Calculated properties

## AuAgY2Ca2Te6 in Amm2, -2% (001) biaxial strain
r2SCAN results
cell length a: 11.20 angstrom
lattice constant b: 4.217 angstrom
lattice parameter c: 14.72 angstrom
mass density: 6.346 g cm⁻³
average nearest-neighbor distance ⟨dNN⟩: 2.897 angstrom
distance from tellurium to the closest atom in its first coordination shell: 2.740 angstrom

## InV4C2Sb in P-6m2
r2SCAN results
cell length a: 3.119 angstrom
lattice parameter c: 12.79 angstrom
mass density: 7.152 g cm⁻³
average nearest-neighbor distance ⟨dNN⟩: 2.251 angstrom

## NbYN2 in P6_3/mmc
r2SCAN results
cell length a: 3.188 angstrom
lattice parameter c: 11.06 angstrom
mass density: 7.156 g cm⁻³
average nearest-neighbor distance ⟨dNN⟩: 2.280 angstrom

## CsIO3 in R3m
r2SCAN results
cell length a: 6.633 angstrom
lattice parameter c: 8.116 angstrom
mass density: 4.960 g cm⁻³
average nearest-neighbor distance ⟨dNN⟩: 2.096 angstrom
⟨dNN⟩ for O: 1.814 angstrom
expt.: a = 6.605 Å; CsIO3 (monoclinic): density = 4.937 g/cm³ (293 K)

## MgCaSb in I4/mmm
r2SCAN results
cell length a: 4.458 angstrom
lattice parameter c: 16.12 angstrom
mass density: 3.858 g cm⁻³
average nearest-neighbor distance ⟨dNN⟩: 3.123 angstrom

## chalcopyrite MgGeP2, at 1.5 GPa
HSE06 results
cell length a: 5.731 angstrom
lattice parameter c: 10.52 angstrom
mass density: 3.055 g cm⁻³
average nearest-neighbor distance ⟨dNN⟩: 2.368 angstrom
avg. NN distance at the P site (4 neighbors): 2.419 angstrom
expt.: MgGeP2 (sphalerite, F-43m) at ambient pressure: density = 2.92 g/cm³ (298 K, X-ray)

## AuLaSe2 in C2/m, -2% (001) biaxial strain
r2SCAN results
cell length a: 7.540 angstrom
lattice constant b: 4.747 angstrom
lattice parameter c: 7.050 angstrom
mass density: 6.849 g cm⁻³
average nearest-neighbor distance ⟨dNN⟩: 2.567 angstrom
distance from selenium to the closest atom in its first coordination shell: 2.418 angstrom

## HgCdMg2S2Se2 in Pmm2, +3% (010) biaxial strain
r2SCAN results
cell length a: 4.317 angstrom
lattice constant b: 8.194 angstrom
lattice parameter c: 6.036 angstrom
mass density: 4.539 g cm⁻³
average nearest-neighbor distance ⟨dNN⟩: 2.551 angstrom
distance from magnesium to the closest atom in its first coordination shell: 2.513 angstrom